DFT results

Crystal, Symmetry, Case, Functional, Remark, Result, experiment
FeO2Zn, P4/mmm, -, MACE-MPA-0 (machine-learned potential), -, min. optical phonon freq. at Γ (imag. as negative) 119.6 cm^-1, -
ordered Mg0.5Zn0.5O, Pmn21, -2% uniaxial strain along [010], rigid-ion Morse (force field), without LO-TO splitting, top zone-centre optical mode 652 cm^-1, -
CrSb2Ti, P-3m1, -, GGA-PBEsol, -, volume per atom 20 A^3/atom, -
half-Heusler BiCoZr, -, -, GGA-PBE, -, m_e* 1.68 mₑ, -
CuNiZr, P-62m, -, SevenNet-0 (machine-learned potential), doubtful: it relaxed to a cell whose proportions differ from the given one's by over 8%, compression modulus 146 GPa, -
Cu2InGaO4, Pmma, -, GGA-PBE, -, m_e* 0.44 mₑ, -
Hf3SSe3Te4Zr, Cm, -, PBE+D3(BJ), -, mean density of states in a window of roughly ±0.4 eV centred on E_F 0.223 states/eV per atom, -
Ga5AlBi6, P3m1, -, PET-OMAD-S (machine-learned potential), -, compression modulus 38 GPa, -
Ga3Ti2, P4/m, -, GGA-PBE, -, volume per atom 16 A^3/atom, volume 15.84 Å³/atom (diffraction)
Bi3Sr4, I-43d, -, PET-OMat-S (machine-learned potential), -, ΔE_f -0.9 eV per atom, -
cubic Ba2BiTaO6, Fm-3m, +1.5% uniaxial strain along [001], GGA-PBEsol, -, m_e* 0.64 mₑ, -
FeNi5, P-3m1, at 8 GPa, WC, -, mean density of states in a window of roughly ±0.2 eV centred on E_F 1.327 states/eV per atom; degree of spin polarisation around E_F -73.76 %; largest local magnetic moment (spin contribution) 2.557 Bohr magnetons, -
AlN3Sc2, C2/m, C2/m order with 50% unlike pairs, DFT-LDA, -, volume per atom 10 A^3/atom, -
CuInBr4, C2/m, at 0.5 GPa, PBE+D3(BJ), -, m_e* 0.37 mₑ, -
Al2As2InP, Imm2, -1.2% biaxial strain in the (010) plane, HSE06@PBE, -, calculated smallest valence-to-conduction band gap at the same k-point 2.080 eV, -
Ni3PdSi4, Pm, "+1% uniaxial strain along [100], other dimensions held", GGA-PBE, -, "mean density of states in a window of roughly ±0.2 eV centred on E_F 0.317 states/eV per atom; strain energy 1.036 meV/atom; uniaxial stress (+ tensile, − compressive) 2.720 GPa", -
AlAsGa3P2Sb, Amm2, -, r²SCAN, -, ΔE_f -0.4 eV per atom, -
FeMo4Se8, F-43m, -, r²SCAN, doubtful: it includes the strain energy of another functional's geometry, ΔE_f -0.6 eV per atom, -
AuO2Tl, P63/mmc, -, GGA-PBEsol, doubtful, mean density of states in a window of roughly ±0.2 eV centred on E_F 0.297 states/eV per atom, -
HfO8Si2Zr, Pmmm, -, GGA-PBEsol, -, calculated band gap 1.9 eV, -
Ni, I4/mmm, -, GGA-PBEsol, -, largest local magnetic moment (spin contribution) 0.000 Bohr magnetons, "Ni (Fm-3m): ordered moment 0.6 μB (for Ni, reduced to saturation at 0 K)"
zeta′-Ag2Ga, -, at 1.5 GPa, DFT-LDA, -, volume per atom 16 A^3/atom, -
CuHfO4Pb, I4mm, -, GGA-PBEsol, -, ΔE_f -1.9 eV per atom, -
CuTe, Fm-3m, -, rev-vdW-DF2, -, ΔE_f 0.0 eV per atom, "CuTe (Pmmn): formation enthalpy -0.1202 eV/atom (powder, 298 K, high-speed emf)"
AlCu2GaO4, P-3m1, -, GGA-PBE, -, Hill-averaged shear modulus G_H 67.86 GPa; isotropic Young's modulus in the Voigt–Reuss–Hill (VRH) scheme 178.2 GPa; elastic modulus C11 250.5 GPa; elastic modulus C12 77.40 GPa; elastic modulus C13 88.41 GPa, -
AlAs5Ga2In2, Imm2, -, GGA-PBEsol, -, cell length a 4.122 Å; b-axis length 4.127 Å; lattice parameter c 29.21 Å; density 5.150 g/cc; ⟨d_NN⟩ 2.500 Å; distance from arsenic to the closest atom in its first coordination shell 2.469 Å, -
Heusler Fe2SnTi, Fm-3m, -0.5% biaxial strain in the (001) plane, GGA-PBEsol, -, min. optical phonon freq. at Γ (imag. as negative) 233.5 cm^-1, -
cubic AsB, -, +1.12% shear strain between [110] and [001], GFN1-xTB (tight binding), -, direction-averaged hole mass m_h (harmonic mean) 0.203 mₑ; strain energy 0.793 meV/atom; σ_shear 1.723 GPa, -
KNbO3, Amm2, started as Amm2, RPBE, -, ΔE_f -2.4 eV per atom, "formation enthalpy -1336 kJ/mol (orthorhombic perovskite, powder, 298 K, oxide melt solution calorimetry with thermochemical cycle)"
ordered Sn0.5Ge0.5S, Pmn21, on the lattice of SnGeSe2, HSEsol, -, calculated band gap 1.7 eV, -
Hf4O12SnZn3, Im-3, +1.6% uniaxial strain along [110], PET-OMat-S (machine-learned potential), -, volume per atom 12 A^3/atom, -
As2In4NP, P1, P1 order with 50% unlike pairs, AM05, -, volume per atom 24 A^3/atom, -